{"formula": "Zn2OCl2", "sg": "Fddd", "case": "+0.5% uniaxial strain along [001]", "xc": "r2SCAN0", "computed E_g [eV]": 4.99}
{"formula": "orthorhombic selenium (Se)", "sg": "C2221", "case": "-3% uniaxial strain along [010], other dimensions held", "xc": "HSE12", "computed lowest direct bandgap [eV]": 2.265, "hole conductivity effective mass (directional harmonic mean) [m0]": 0.805, "experiment": "unstrained Se (P3221): smallest direct gap 1.95 eV (at an unstated temperature); unstrained Se (trigonal, P3121): hole mass 1.4 m_e (density-of-states)"}
{"formula": "C40 tantalum digermanide", "xc": "r²SCAN", "atomic volume [A^3/atom]": 16.0, "experiment": "volume 15.79 Å³/atom (diffraction)"}
{"formula": "cubic Pd3Si (palladium silicide)", "sg": "Pm-3m", "xc": "SG4", "lowest optical-branch frequency at the BZ center (negative for an imaginary mode) [cm⁻¹]": 54.97}
{"formula": "Fe6SnSi", "sg": "P4/mmm", "case": "+3.6% uniaxial strain along [110]", "xc": "PBEsol", "total magnetic moment per atom [Bohr magnetons per atom]": 1.40}
{"formula": "tetragonal BaSr3Zr4O12 (barium strontium zirconium oxide)", "sg": "P-42m", "case": "+1% biaxial strain in the (001) plane, other dimensions held", "xc": "r²SCAN", "average nearest-neighbor distance [Å]": 2.220, "shortest center-to-vertex distance in the Zr coordination polyhedron [Å]": 2.081, "distance from zirconium to the furthest atom in its first coordination sphere [Å]": 2.116}
{"formula": "Ni2In-type barium fluoride", "xc": "EV93", "median energy of optical transitions [eV]": 12.74}
{"formula": "LaBiS", "sg": "P4/nmm", "xc": "vdW-DF3-opt2", "remark": "doubtful", "N(E) within ~0.4 eV of E_F [states/eV per atom]": 0.208}
{"formula": "Al2TeSe", "sg": "P-6m2", "xc": "vdW-DF2", "E_f [eV/atom]": -0.71}
{"formula": "monoclinic Zr4PtSi4 (zirconium platinum silicide)", "sg": "C2/m", "xc": "PET-OMat-S (machine-learned potential)", "E_f [eV/atom]": -1.00}
{"formula": "monoclinic intermetallic Sc3Pt4Zn2", "sg": "C2/m", "xc": "PBEsol", "θ_D from elastic constants [K]": 249.7}
{"formula": "PdPtNi4B2", "sg": "Amm2", "xc": "PET-OMat-S (machine-learned potential)", "atomic volume [A^3/atom]": 10.6}